Computed values

## AgNi2VS4 in P-42m, +1.2% uniaxial strain along [110]
HSE06 hybrid DFT results
V/N: 22 Å^3/atom

## Mg$_4$ZnO$_5$ in I4/mmm, no. 139, under an applied pressure of 3 GPa
PET-OMat-S (machine-learned potential) results
V/N: 10 Å^3/atom

## TiMoC in R-3m, no. 166
GGA-PBEsol results
V/N: 12 Å^3/atom

## potassium diiodoaurate(I) in P6$_3$/mmc, no. 194
GGA-PBEsol results
V/N: 54 Å^3/atom

## Ta$_2$HfW$_3$ in Cmmm, no. 65
MACE-MPA-0 (machine-learned potential) results
V/N: 17 Å^3/atom

## K$_2$OsO$_2$Cl$_4$ in I4/mmm, no. 139
HSE06 hybrid DFT results
V/N: 25 Å^3/atom
observed: volume = 23.76 Å³/atom (diffraction)

## fluorite-type cobalt disilicide, +1% (110) biaxial strain
CHGNet 0.3.0 (machine-learned potential) results
V/N: 13 Å^3/atom
observed: unstrained CoSi2 (Fm-3m): volume = 12.87 Å³/atom (diffraction)

## black phosphorus (P), uniaxial strain ε = -1.5% along [100]
HSE06+D3(BJ) results
V/N: 17 Å^3/atom
observed: unstrained P (Cmce): volume = 19.03 Å³/atom (293 K, diffraction)

## NaAgTe in Cmme, no. 67
PBEsol+D3(BJ) results
remark: doubtful: it relaxed to a cell whose proportions differ from the given one's by over 8%
V/N: 28 Å^3/atom

## YIn2AlN4 in Pm
GGA-PBEsol results
V/N: 15 Å^3/atom

## TaNiTi$_2$ in P4/mmm, no. 123
PET-OMat-S (machine-learned potential) results
V/N: 16 Å^3/atom

## Rb$_3$ClIBr in Imm2, no. 44
MACE-MPA-0 (machine-learned potential) results
V/N: 44 Å^3/atom

## zinc carbodiimide in I-42d, no. 122
GGA-PBEsol results
V/N: 13 Å^3/atom
observed: volume = 13.16 Å³/atom (293 K, diffraction)

## SrCa$_2$SnO in P4/mmm, no. 123
DFT-LDA results
V/N: 22 Å^3/atom

## InGa$_3$As$_2$P$_2$ in Amm2, no. 38
PET-MAD-S 1.6 (machine-learned potential) results
V/N: 23 Å^3/atom

## Ba$_2$As in I4/mmm, no. 139
GAM results
V/N: 41 Å^3/atom
observed: volume = 38.07 Å³/atom (diffraction)

## scandium monoselenide in P6$_3$/mmc, no. 194
MS-PBEl results
V/N: 21 Å^3/atom
observed: ScSe (Fm-3m): volume = 20.09 Å³/atom (diffraction)

## RbK2ReO4 in I-4
r²SCAN+rVV10 results
V/N: 19 Å^3/atom

## CaCdSi in Cmcm, no. 63
HSE06 hybrid DFT results
V/N: 24 Å^3/atom

## BaAuSi in P63/mmc
AM05 results
V/N: 26 Å^3/atom

## In$_2$Ga$_2$P$_2$SbAs in P2, no. 3
TPSS results
V/N: 26 Å^3/atom

## Cd3Hg2SeTe4 in R3m, -2.4% biaxial strain in the (10-10) plane
SevenNet-0 (machine-learned potential) results
V/N: 35 Å^3/atom

## NbAl2C2 in R-3m
HSE06 hybrid DFT results
V/N: 12 Å^3/atom

## AgB in R-3m, no. 166
HSE06 hybrid DFT results
V/N: 12 Å^3/atom